{"compound": "YUO₄", "space_group": "I4₁/amd, No. 141", "method": "DFT-PBEsol", "largest local magnetic moment (spin contribution) [μB]": 0.890}
{"compound": "K₂MnGeF₆", "space_group": "R3̄, No. 148", "system": "biaxial ε∥ = +2%, (0001) plane", "method": "hybrid DFT (HSE06)", "largest local magnetic moment (spin contribution) [μB]": 4.637, "strain energy per atom [meV/atom]": 3.441, "mean biaxial stress (tension positive) [GPa]": 1.911}
{"compound": "CuSnO2", "space_group": "C2/m", "system": "-3% biaxial strain in the (010) plane", "method": "HSE12", "largest local magnetic moment (spin contribution) [μB]": 0.738}
{"compound": "hexagonal triuranium octoxide", "method": "PBEsol+U+SOC", "largest local magnetic moment (spin contribution) [μB]": 0.438, "maximum absolute m_orb over all atomic sites [μB]": 1.039}
{"compound": "GdNbO4", "space_group": "C2/c", "method": "DFT-PBEsol", "largest local magnetic moment (spin contribution) [μB]": 6.783}
{"compound": "Fe3As2O8", "space_group": "P-1", "system": "-1% biaxial strain in the (001) plane", "method": "r²SCAN+rVV10", "largest local magnetic moment (spin contribution) [μB]": 3.487}
{"compound": "Ag2CrS2F", "space_group": "P-3m1", "system": "spins tetrahedral", "method": "DFT-PBEsol", "largest local magnetic moment (spin contribution) [μB]": 2.776, "ΔE relative to the FM-initialised state [meV per Cr atom]": 22.95}
{"compound": "MnGeO₂", "space_group": "Cmc2₁, No. 36", "system": "biaxial ε∥ = -2%, (010) plane", "method": "SCAN+rVV10", "largest local magnetic moment (spin contribution) [μB]": 4.361}
{"compound": "AlB2-type MnB2", "space_group": "P6/mmm", "system": "+1.12% shear strain between [1-100] and [0001]", "method": "hybrid DFT (HSE06)", "remark": "doubtful: the result may have an error that comes from the set-up or the analysis", "largest local magnetic moment (spin contribution) [μB]": 3.463, "experimental value": "unstrained MnB2 (P6/mmm): ordered moment = 2.6 μB (powder, for Mn, neutron diffraction)"}
{"compound": "Mn₂PbAl", "space_group": "P4/mmm, No. 123", "method": "DFT (LDA)", "remark": "doubtful: the cells may differ in a second way, such as a distortion that only some of them made, so their differences needn't come from the stated change", "largest local magnetic moment (spin contribution) [μB]": 3.333}
{"compound": "Cs₂KMoBrCl₅", "space_group": "I4mm, No. 107", "method": "DD-r²SCANH", "largest local magnetic moment (spin contribution) [μB]": 2.582}
{"compound": "Sr₂NiTeO₆", "space_group": "Immm, No. 71", "system": "up-up-down magnetic order", "method": "hybrid DFT (HSE06)", "largest local magnetic moment (spin contribution) [μB]": 1.724, "ΔE with respect to the FM-start solution [meV per Ni atom]": -31.68}
{"compound": "MgCrF₆", "space_group": "R3̄, No. 148", "method": "OFR2", "largest local magnetic moment (spin contribution) [μB]": 1.855}
{"compound": "RbCaVI₂Cl₄", "space_group": "C2, No. 5", "system": "FM", "method": "hybrid DFT (HSE06)", "largest local magnetic moment (spin contribution) [μB]": 1.906}
{"compound": "Ni₃Nb₂S₈", "space_group": "P3̄m1, No. 164", "method": "r²SCAN+rVV10", "remark": "not the ground state", "largest local magnetic moment (spin contribution) [μB]": 1.341}
{"compound": "Na₂SrMnP₂O₈", "space_group": "P3̄m1, No. 164", "system": "lattice fixed to that of Na₂BaMnP₂O₈", "method": "DFT-PBEsol", "largest local magnetic moment (spin contribution) [μB]": 4.494}
{"compound": "CuZnS₂O₈", "space_group": "C2/m, No. 12", "system": "biaxial ε∥ = +0.75%, (001) plane", "method": "hybrid DFT (HSE06)", "largest local magnetic moment (spin contribution) [μB]": 0.819, "strain energy per atom [meV/atom]": 0.687, "mean biaxial stress (tension positive) [GPa]": 1.278}
{"compound": "Ca₂OsBiO₆", "space_group": "R3̄, No. 148", "method": "optB88-vdW", "largest local magnetic moment (spin contribution) [μB]": 1.784}
{"compound": "vanadium monotelluride (VTe)", "space_group": "Cmcm, No. 63", "system": "-1.2% axial strain in the [100] direction", "method": "DFT (LDA)", "largest local magnetic moment (spin contribution) [μB]": 2.392}
{"compound": "Ru₂FeAl", "space_group": "Fm3̄m, No. 225", "system": "collinear uudd ordering", "method": "DFT-PBEsol", "largest local magnetic moment (spin contribution) [μB]": 2.598, "density of electronic states g(E) within roughly 0.4 eV on either side of the Fermi level [states/eV per atom]": 0.866}
{"compound": "Ba₂MnMoO₆", "space_group": "Fm3̄m, No. 225", "method": "MS0", "remark": "doubtful", "largest local magnetic moment (spin contribution) [μB]": 2.241, "experimental value": "ordered moment = 4.04 μB (cubic rock-salt-ordered double perovskite, powder, for Mn, neutron diffraction)"}
{"compound": "Mg2MnTeO6", "space_group": "P1", "system": "spins parallel", "method": "optPBE-vdW", "largest local magnetic moment (spin contribution) [μB]": 4.379}
{"compound": "Li₂PbMnCl₆", "space_group": "P1̄, No. 2", "system": "up-up-down magnetic order", "method": "DFT (r2SCAN)", "largest local magnetic moment (spin contribution) [μB]": 4.440, "energy difference ΔE with respect to the FM-initialised solution [meV per Mn atom]": -1.236}
{"compound": "Nb₃Co₈Pt", "space_group": "P3m1, No. 156", "system": "at 12 GPa", "method": "DFT-PBEsol", "largest local magnetic moment (spin contribution) [μB]": 0.507}